Calculations on rock-salt yttrium monoselenide with PET-OMAD-S (machine-learned potential) yield a bulk elastic modulus of 77 GPa. In experiments on it, the bulk modulus is 82 GPa.

Calculations on zinc selenide (at 3 GPa) with PBE yield a bulk elastic modulus of 71 GPa. As measured, ZnSe (zincblende, F-43m) at ambient pressure has a bulk modulus of 60 GPa.

Calculations on Si2As2O [Cmc21] with PBEsol yield a bulk elastic modulus of 32 GPa.

Calculations on Al3Ir2Co [P-3m1] with PET-OMAD-S (machine-learned potential) yield a bulk elastic modulus of 212 GPa.

With PBEsol, we obtain for AlGaSb2 [P-4m2] (+2.4% biaxial strain in the (001) plane) a bulk elastic modulus of 47 GPa.

Calculations on CdHgSSe [P3m1] with PBEsol yield a bulk elastic modulus of 55 GPa.

Calculations on beryllium telluride [F-43m] with PBEsol yield a bulk elastic modulus of 61 GPa. Measurements on it find a bulk modulus of 66.8 GPa (zinc blende (B3), powder, 300 K).

Calculations on VFeSb [F-43m] with PBEsol yield a bulk elastic modulus of 179 GPa.

With PBEsol, we obtain for AlBP2 [P3m1] (-1.5% uniaxial strain along [1-100]) a bulk elastic modulus of 112 GPa.

Calculations on L10 AuPd [P4/mmm] with LDA yield a bulk elastic modulus of 212 GPa.

With PBE, we obtain for InScN2 [P3m1] a bulk elastic modulus of 131 GPa.

With PBEsol, we obtain for α-germanium telluride (at 1 GPa) a bulk elastic modulus of 50 GPa. In experiments on GeTe (rhombohedral, R3m) at ambient pressure, the bulk modulus is 38.7 GPa (ceramic, 300 K, derived from ultrasonic sound velocities).

Calculations on Ca2Sb [I4/mmm] with PET-OMAD-S (machine-learned potential) yield a bulk elastic modulus of 36 GPa.

With PET-OMat-S (machine-learned potential), we obtain for Ta2HfC3 [P-3m1] a bulk elastic modulus of 281 GPa.

With PBEsol, we obtain for Os2RuTi3 [P-3m1] a bulk elastic modulus of 259 GPa.

Calculations on Cr3Sn [Pm-3n] with PET-OMAD-S (machine-learned potential) yield a bulk elastic modulus of 213 GPa.

Calculations on antiperovskite La3InN [Pm-3m] with MACE-MPA-0 (machine-learned potential) yield a bulk elastic modulus of 63 GPa.

With PET-OMAD-S (machine-learned potential), we obtain for MoHfCN [P3m1] a bulk elastic modulus of 276 GPa.

With r²SCAN, we obtain for VTaN [P4/nmm] a bulk elastic modulus of 297 GPa.

Calculations on Zn2MgO3 [I-4m2] (+1.5% uniaxial strain along [001]) with PBEsol yield a bulk elastic modulus of 136 GPa.

Calculations on rock-salt silver bromide (at 6 GPa) with PET-OMAD-S (machine-learned potential) yield a bulk elastic modulus of 79 GPa. As measured, AgBr (Fm-3m) at ambient pressure has a bulk modulus of 40.6 GPa.

With PBEsol, we obtain for TaSiC2 [R3m] a bulk elastic modulus of 209 GPa.

Calculations on CsCl-type IrAl with PET-OMAD-S (machine-learned potential) yield a bulk elastic modulus of 227 GPa.

Calculations on C15 LuRh2 [Fd-3m] with PBEsol yield a bulk elastic modulus of 184 GPa.